Calculated properties

| Formula | Space group | Case | Functional | Mean atomic volume [Å^3/atom] | experimental value |
|---|---|---|---|---|---|
| MgZn3Te4 | Pm, No. 6 | - | PBEsol | 29.2 | - |
| WC-type MoP | - | - | MS2 | 14.4 | volume 14.35 Å³/atom (diffraction) |
| Zr2CO | R-3m, No. 166 | -1% [0001] uniaxial strain | SevenNet-0 (machine-learned potential) | 12.7 | - |
| Mg3Ga2O6 | R3m, No. 160 | - | MACE-MPA-0 (machine-learned potential) | 11.5 | - |
| Li3N | Pm-3m | +3% uniaxial strain along [001] | PBEsol | 14.7 | unstrained Li3N (P6/mmm): volume 11.36 Å³/atom (diffraction) |
| NbRuSi | P-6m2, No. 187 | - | PET-OMAD-S (machine-learned potential) | 14.5 | - |
| La10MgCd | I4/mmm, No. 139 | - | LDA | 33.0 | - |
| In3NSb2 | I-4m2, No. 119 | - | HSEsol | 26.3 | - |
| LiInTe2 | P-3m1, No. 164 | -1.5% [11-20] uniaxial strain | LDA | 25.1 | - |
| LiScAlBiO6 | R3 | +1.5% uniaxial strain along [1-100] | PET-OMat-S (machine-learned potential) | 11.4 | - |
| Ba5Sb2P2 | Cc, No. 9 | - | r²SCAN | 37.2 | - |
| BaLaCu2Bi2 | P-3m1, No. 164 | - | optPBE-vdW | 29.1 | - |
| TaRh2 | Cmmm, No. 65 | (001) in-plane biaxial strain of +1.6% | PET-OMAD-S (machine-learned potential) | 14.9 | - |
| CrB-type NiB | - | - | revTPSS | 7.8 | volume 8.02 Å³/atom (diffraction) |
| Cd2Hg3SSe4 | R3m | - | Stillinger-Weber (force field) | 27.4 | - |
| ZrV5N6 | P-3m1 | - | PBEsol | 9.0 | - |
| AlBNP | P3m1, No. 156 | at p = 20 GPa | vdW-DF-cx | 10.6 | - |
| Zr2Sn | I4/mcm | - | TM | 22.5 | - |
| SrLaAu2P2 | P-3m1 | - | rSCAN | 23.0 | - |
| Na2LiTaS4 | P-42m | - | optB86b-vdW | 35.0 | - |
| BaSrHfS4 | P21/m | - | r²SCAN | 29.3 | - |
| trigonal Se | P3_121, No. 152 | (10-10) in-plane biaxial strain of -2% | PBEsol+D3(BJ) | 21.9 | unstrained Se (P3221): volume 27.10 Å³/atom (diffraction) |
| CdZnS2 | I-42d | - | PET-OMat-S (machine-learned potential) | 23.0 | - |
| SrO | P6_3/mmc, No. 194 | - | vdW-DF-cx | 20.0 | SrO (Fm-3m): volume 17.01 Å³/atom (diffraction) |
| MgIn2SeS3 | P1, No. 1 | +1.2% [100] uniaxial strain | SevenNet-0 (machine-learned potential) | 27.2 | - |
| Ag3Sb | Pmmn, No. 59 | (010) in-plane biaxial strain of +1.5% | r2SCAN+SOC | 19.7 | unstrained Ag3Sb (Pmmn): volume 19.03 Å³/atom (diffraction) |
| Ag2SnSeTe2 | Cmc2_1, No. 36 | - | PET-OMat-S (machine-learned potential) | 32.4 | - |
| Ba3GeO5 | P-43m, No. 215 | - | PBEsol | 18.7 | - |
| LiAlS2 | I-42d, No. 122 | - | B3LYP | 20.3 | - |
| tetragonal SrHfO3 | - | (110) in-plane biaxial strain of -0.75% | r²SCAN | 13.5 | - |
| Rb2NaAlCl6 | Fm-3m, No. 225 | - | HSE06 | 26.4 | - |
| La3SbBiAs | C2/c, No. 15 | - | r²SCAN | 34.0 | - |